First-principles data

When cubic Laves phase HfNi2 is calculated with DFT-PBEsol, the theoretical density is 12.37 g/cm3, the average nearest-neighbour interatomic distance is 2.552 Å, the lattice constant a is 6.825 Å and the avg. NN distance at the Hf site (16 neighbors) is 2.861 Å. When it is measured, a = 6.906 Å (diffraction).